r²SCAN+SOC run on Hf2GaC (R-3m) finished: mean density of states in a window of roughly ±0.4 eV centred on E_F = 0.270 states/eV per atom
r2SCAN run on tetragonal ZrTaNbN (P4mm, no. 99), 1 + 1 superlattice finished: mean density of states in a window of roughly ±0.4 eV centred on E_F = 0.691 states/eV per atom
AM05 run on tetragonal ordered Fe₃Al₀.₅Ga₀.₅ (P4/mmm, no. 123), 1 + 1 superlattice finished: mean density of states in a window of roughly ±0.4 eV centred on E_F = 0.984 states/eV per atom, degree of spin polarisation around E_F = -24.83 %, maximum spin magnetic moment on a single atom = 2.394 μB
PBEsol+DMFT run on orthorhombic Y₆HfTiO₂ (Pmma, no. 51), 2 + 2 superlattice finished: maximum dynamically screened moment of a d shell in the paramagnetic state = 0.870 μB, largest instantaneous d-shell moment m_inst = 1.837 μB, quasiparticle mass enhancement factor m*/m_b = 1.241
MS1 run on Bi2O3 (P-3m1) finished: mean atomic volume = 15.5 Å³/atom [measured: Bi2O3 (P-421c): volume = 16.91 Å³/atom (diffraction)]
HSE06 run on cubic HfCr₂ (Fd-3m, no. 227) finished: incompressibility = 213 GPa
r²SCAN+rVV10 run on cubic Pd₃Al (Pm-3m, no. 221) (remark: doubtful: it includes the strain energy of another functional's geometry) finished: ΔH_f = -0.61 eV per atom
HSEsol run on monoclinic PdCuSe₄ (P2/m, no. 10) finished: computed electronic band gap = 0.00 eV